DFT results

formula & space group & system & theory & remark & result \\
\hline
orthorhombic Cd2Cs2HgTe4 & Ibam, #72 & neutral cadmium vacancy & r²SCAN+rVV10 & - & change in net magnetic moment per vacancy 0.00 μB \\
hexagonal Hf2SiV3 & P6_3/mmc, #194 & (10-11) slab & r2SCAN meta-GGA & - & surface energy σ 2.20 J/m2 \\
triclinic H3O9P7 & P1, #1 & no spin & r2SCAN meta-GGA & - & mean atomic volume 19.6 Å³/atom \\
CaNi5Pt42 & P-3m1 & - & r2SCAN meta-GGA & - & magnetization M 0.33 μB/atom \\
BaSrLaAlO5 & Ima2 & - & an estimate of Ce³⁺'s light (PBEsol ΔSCF and a learned potential's force constants) & - & Ce(III) luminescence Stokes shift (est.) 0.27 eV; estimated FWHM of each of the two Ce³⁺ emission bands at 300 K 213 meV \\
rhombohedral AlCuGa3Ni3 & R3, #146 & - & r2SCAN meta-GGA & - & mean atomic volume 12.4 Å³/atom \\
rhombohedral Sc4Zr3O12 (scandium zirconate) & R3, #146 & - & HSE06 hybrid DFT & - & formation enthalpy -3.66 eV per atom \\
Sc2TiC2 & P-3m1 & interstitial H & r2SCAN meta-GGA & - & H binding energy (one added atom) 1.12 eV; partial atomic volume of a single added H atom -2.9 Å³; difference in total cell magnetic moment (with minus without one interstitial H atom) -0.97 μB \\
monoclinic Al12Gd12O35 & Pm, #6 & - & r2SCAN meta-GGA & the magnetic order is undecided & magnetization M 0.00 μB/atom \\
hexagonal GeOSr3 & P6_3/mmc, #194 & - & r²SCAN+rVV10 & - & formation enthalpy -1.58 eV per atom \\
orthorhombic Ga3O20Sb3Sn4 & Cmm2, #35 & - & DFT-LDA & - & bulk elastic modulus 213 GPa \\
Ir3Ga & P63/mmc & (0001) surface & r2SCAN meta-GGA & - & workfunction 4.96 eV \\